Calculated properties

Task: estimate the MACE-MPA-0 (machine-learned potential) result for RbK₂ScCl₆ in R-3 (+1% uniaxial deformation along [11-20]).
Answer: energy relative to the unstrained structure 0.187 meV/atom and axial stress under uniaxial loading (tensile positive) 0.181 GPa

Q: What does PBEsol+DMFT give for Nb₂TiMo in Cmm2?
A: The largest paramagnetic-state d-shell local moment at long times is 0.225 μB, the largest equal-time local magnetic moment of any d shell is 1.756 μB and the mass enhancement factor is 1.154.

Q: What does DFT (r2SCAN) give for MgYPd2 in Fm-3m (on the lattice of MgYAu2)?
A: The mean density of states in a window of roughly ±0.2 eV centred on EF is 0.491 states/eV per atom and the average electron speed at the Fermi level is 7.295 10⁵ m/s.

Q: What does DFT (r2SCAN) give for LiAu2ZnAl in P3m1 (on the lattice of MgAu2ZnAl)?
A: The mean density of states in a window of roughly ±0.2 eV centred on EF is 0.339 states/eV per atom, the direction-averaged ωp is 7.025 eV, the in-plane Drude plasma frequency is 6.559 eV, the Drude plasma frequency for light polarized along c is 7.874 eV, the bulk resistivity × MFP, directional mean is 10.26 10⁻¹⁶ Ω m² and the ρλ figure of merit for basal-plane transport is 11.94 10⁻¹⁶ Ω m².

Q: What does DFT (PBEsol) give for RbMgH₂F in P4/mmm?
A: The ΘD (elastic) is 458.9 K.

Task: estimate the r2SCAN+SOC result for LaCeIr₂Ga₆ in Amm2.
Answer: mean density of states in a window of roughly ±0.2 eV centred on EF 0.939 states/eV per atom

Q: What does r2SCAN+D3(BJ)-ATM give for SrCaZnAs₂ in Cmc2₁?
A: The formation enthalpy is -1.20 eV/atom.

Q: What does hybrid DFT (HSE06) give for ordered Mg₀.₂Cd₀.₄Hg₀.₄Te in R3m ((0001)-plane biaxial strain: +2%)?
A: The computed direct gap Eg,dir is 0.679 eV.

Q: What does DFT (PBEsol) give for Sn₂PbSi in I-42d?
A: The single-crystal elastic constant C33 is 66.06 GPa, the single-crystal elastic constant C44 is 28.82 GPa, the max. Γ phonon freq. (computed cell) is 318.6 cm^-1, the Hill-averaged Poisson ratio is 0.284, the longitudinal acoustic velocity (polycrystalline average) is 3.498 km/s and the transverse wave speed cT in a polycrystalline solid is 1.921 km/s.

Q: What does DFT (PBEsol) give for c-boron monophosphide (+1.5% shear, axes [110] and [001])?
A: The lowest optical-branch frequency at the BZ center (negative for an imaginary mode) is 802.1 cm^-1.

Task: estimate the DFT (PBEsol) result for TaMoCo₂ in Pmmm.
Answer: resistivity ρ at 300 K 16.2 μΩ·cm

Task: estimate the mBEEF result for ordered Mg₀.₈Zn₀.₂S₀.₈Te₀.₂ in I-4.
Answer: atomic volume 23.9 Å³ per atom

Q: What does MACE-MPA-0 (machine-learned potential) give for ScNi2Al in P63/mmc?
A: The isotropic shear modulus μ (Hill approximation) is 54.12 GPa, the Young's modulus (Voigt–Reuss–Hill average) is 140.6 GPa, the single-crystal elastic constant C11 is 202.3 GPa, the single-crystal elastic constant C12 is 85.90 GPa, the single-crystal elastic constant C13 is 78.19 GPa and the single-crystal elastic constant C33 is 164.8 GPa.

Task: estimate the WC result for CaNiCuSi in P6₃mc.
Answer: atomic volume 17.0 Å³ per atom

Q: What does DFT (PBEsol) give for Cu2HgTe2 in Pmmn?
A: The crystal density is 9.072 g/cm³, the mean nearest-neighbor separation is 2.642 angstrom, the length of lattice vector a is 3.856 angstrom, the cell parameter along the b axis is 5.372 angstrom, the c-axis length is 10.30 angstrom and the mean bond length between the Cu site and its 6 nearest neighbours is 2.675 angstrom.

Task: estimate the r2SCAN+D3(BJ) result for ordered AuBr₀.₅I₀.₅ in P-42₁m (under 1 GPa).
Answer: lowest optical-branch frequency at the BZ center (negative for an imaginary mode) 22.61 cm^-1

Q: What does hybrid DFT (HSE06) give for Al₇As₂Sb₅ in R3m?
A: The atomic volume is 27.5 Å³ per atom.

Q: What does DFT (r2SCAN) give for Mg₅CdSe₆ in Cm?
A: The computed energy band gap is 2.82 eV.

Q: What does hybrid DFT (HSE06) give for CaRu₃SnGe in P-6m2 (remark: doubtful)?
A: The lowest optical-branch frequency at the BZ center (negative for an imaginary mode) is 73.68 cm^-1.

Task: estimate the MS-B86bl result for Y₂SiSe in P4/mmm.
Answer: formation enthalpy -1.35 eV/atom

Q: What does DFT (r2SCAN) give for NaScSTe in Cc?
A: The εs is 12.6.

Q: What does DFT (r2SCAN) give for Ti₄NiAg in Cmmm (using the Ti₄PdAg cell parameters)?
A: The mean nearest-neighbor separation is 2.813 angstrom and the mean bond length between the Ni site and its 12 nearest neighbours is 2.855 angstrom.

Task: estimate the vdW-DF3-opt2 result for ordered Hf₀.₅Zr₀.₅TaSi in Fmm2.
Answer: atomic volume 17.1 Å³ per atom

Task: estimate the rSCAN result for KAlS2 in I-4m2 (remark: doubtful: it includes the strain energy of another functional's geometry).
Answer: formation enthalpy -1.46 eV/atom

Q: What does r2SCAN+SOC give for ordered In₀.₂₅Al₀.₇₅Sb₀.₂₅As₀.₇₅ in P3m1 ((10-10)-plane biaxial strain: +3%)?
A: The atomic volume is 26.9 Å³ per atom.

Q: What does hybrid DFT (HSE06) give for NbAu₆Ga in P4/mmm (remark: doubtful: it includes the strain energy of another functional's geometry)?
A: The formation enthalpy is 0.08 eV/atom.

Task: estimate the DFT (PBEsol) result for cubic Na3Sb in Fm-3m.
Answer: max. Γ phonon freq. (computed cell) 188.9 cm^-1

When unstrained Mn2As (P4/nmm) is measured, the ordered moment is 3.5 μB (for Mn, neutron powder diffraction).
Task: estimate the DFT (PBEsol) result for dimanganese arsenide in P4/nmm (+2% uniaxial deformation along [100]).
Answer: mean density of states in a window of roughly ±0.2 eV centred on EF 0.603 states/eV per atom, spin polarization near EF -27.83 %, highest spin magnetic moment among all atomic sites 2.888 μB, energy relative to the unstrained structure 0.916 meV/atom and axial stress under uniaxial loading (tensile positive) 1.169 GPa

Measurements on unstrained PdTe (NiAs-type hexagonal, P63/mmc) find a resistivity of 61.7 μΩ cm (single crystal, 300 K, four-probe resistivity).
Task: estimate the DFT (PBEsol) result for kotulskite (PdTe) in P63/mmc (-2.4% biaxial strain in the (10-10) plane).
Answer: resistivity ρ at 300 K 21.5 μΩ·cm

In the lab, CoSi (B20 cubic, P213) shows a highest zone-centre phonon of 423.4 cm⁻¹ (single crystal, 40 K, inelastic neutron scattering).
Task: estimate the GFN1-xTB (tight binding) result for cobalt monosilicide in Pnma (remark: doubtful: it relaxed to a cell whose proportions differ from the given one's by over 8%; without LO-TO splitting).
Answer: highest optical phonon frequency at Γ 409 cm^-1

Task: estimate the DFT (PBEsol) result for ordered La₂TiMg₀.₅Zn₀.₅N in I4/mmm.
Answer: magnetic moment per atom 0.22 Bohr magnetons per atom

Q: What does rev-vdW-DF2 give for Mg₃HfZr₂Ni₆ in Immm (remark: doubtful: it includes the strain energy of another functional's geometry)?
A: The formation enthalpy is -0.38 eV/atom.